Calculated properties

Ca2SnGeTe4 [Pm], no spin | r2SCAN+rVV10 | volume 31.3 Å³ per atom
monoclinic Mo4 N3 Ti1 [P21/m] | DFT-r2SCAN | volume 11.4 Å³ per atom
orthorhombic Ba1 Ca1 Cu4 O8 [Cmmm] | DFT-r2SCAN | volume 14.2 Å³ per atom
trigonal Ge1 Pb1 Sn1 Te3 [P3m1] | r2SCAN+rVV10 | volume 30.9 Å³ per atom
orthorhombic Fe1 Nb1 O4 [Pbcn] | r2SCAN+U | volume 11.1 Å³ per atom [measured: Fe1 Nb1 O4 (P2/c): volume 10.82 Å³/atom (diffraction)]
orthorhombic SrPbO3 [Pnma] | DFT-r2SCAN | volume 14.8 Å³ per atom [measured: volume 14.54 Å³/atom (diffraction)]
rhombohedral Dy2 Li1 Nb1 O6 [R3] | HSEsol | volume 12.4 Å³ per atom
monoclinic Li2 Mg1 O24 Sc4 Si8 [C2/m] | DFT-r2SCAN | volume 11.8 Å³ per atom